O4 Se1 V2 (space group C2/m), at p = 6 GPa by DFT (PBEsol) → computed E_g 0.0 eV
H2HgSnO4 (space group Pmc21) by mBJ → computed E_g 1.7 eV
LuAsSe2Te2 (space group P-6m2), on the lattice of ScAsSe2Te2 by PBE+D3(BJ) → computed E_g 0.0 eV
Mg1 Te1 (space group P63mc), at p = 4.5 GPa by HSE06@PBE → computed E_g 3.6 eV; vs lab value: Mg1 Te1 (F-43m) at ambient pressure: band gap = 3.5 eV (quoted in the Experimental column of Table 1)
1T-NbSe2 (space group P-3m1) by rev-vdW-DF2 → computed E_g 0.0 eV; vs lab value: NbSe2 (trigonal prismatic polymorph): band gap = 0 eV (a metal, no gap)
S3 Te2 Zn5 (space group R3m) by HSE06 hybrid DFT → computed E_g 1.2 eV
Ir1 Ru1 (space group R-3m), under +3.6% shear between [0001] and [1-100] by r2SCAN meta-GGA → computed E_g 0.0 eV
CuPt-type InGaAs2 by optB88-vdW → computed E_g 0.0 eV; vs lab value: Ga0.5In0.5As (alloy, F-43m): band gap = 0.72 eV (polycrystal, 300 K, direct, n = 5e16 to 2.5e18 cm-3, photoconductivity)
Sc2AsPO8 (space group I-4m2), +2% uniaxial strain along [100] by r2SCAN meta-GGA → computed E_g 4.4 eV
Ga4PAs2Sb (space group Pmm2) by GW (G₀W₀@PBE) → computed E_g 1.0 eV
cubic perovskite NaTaO3, [001] axis strained uniaxially by -3% by HSE06 hybrid DFT → computed E_g 3.6 eV; vs lab value: unstrained NaTaO3 (orthorhombic, Pnma): band gap = 4.1 eV (direct)
W3MoSe4Te4 (space group Pmm2), +3% biaxial strain in the (010) plane by mBJ → computed E_g 0.7 eV
Hf1 O6 Sr2 Zr1 (space group Pmm2), at p = 6 GPa by r2SCAN meta-GGA (remark: doubtful) → computed E_g 4.1 eV
Cr1 Mo3 O12 (space group Pm), in the WMo3O12 lattice by rev-vdW-DF2 (remark: doubtful) → computed E_g 0.8 eV
WPt2 (space group Immm) by vdW-DF-cx → computed E_g 0.0 eV
Ga3 In1 S2 Se2 (space group P3m1), at p = 1.5 GPa by HSE06@PBE → computed E_g 1.7 eV
Hf1 O4 Ti1 (space group P4/mmm) by revPBE → computed E_g 1.5 eV; vs lab value: Hf1 O4 Ti1 (orthorhombic, Pbcn): optical gap = 3.42 eV (nanostructure, nanocrystalline sputtered film, allowed indirect transition, optical transmission)
O2 Os1 S2 Sr2 (space group Imm2) by r2SCAN meta-GGA → computed E_g 0.0 eV
PtFe (space group Pm-3m) by BLYP (remark: not the ground state) → computed E_g 0.0 eV; vs lab value: PtFe (P4/mmm): band gap = 0 eV (metallic, no gap)
Cd4SeTe3 (space group Cm) by DFT-LDA → computed E_g 0.4 eV
As1 Li1 O2 (space group P3m1), in the LiSbO2 lattice by DFT-LDA → computed E_g 1.7 eV
rutile HfO2 (space group P42/mnm) by GW (G₀W₀@PBE) → computed E_g 5.5 eV; vs lab value: HfO2 (phase not stated): band gap = 5.6 eV (approximate, gate dielectric)
C3 Hf1 Si2 (space group I-4m2) by r2SCAN meta-GGA → computed E_g 0.6 eV
In2 S1 Se1 (space group R3m), at p = 6 GPa by DFT (PBE) → computed E_g 0.8 eV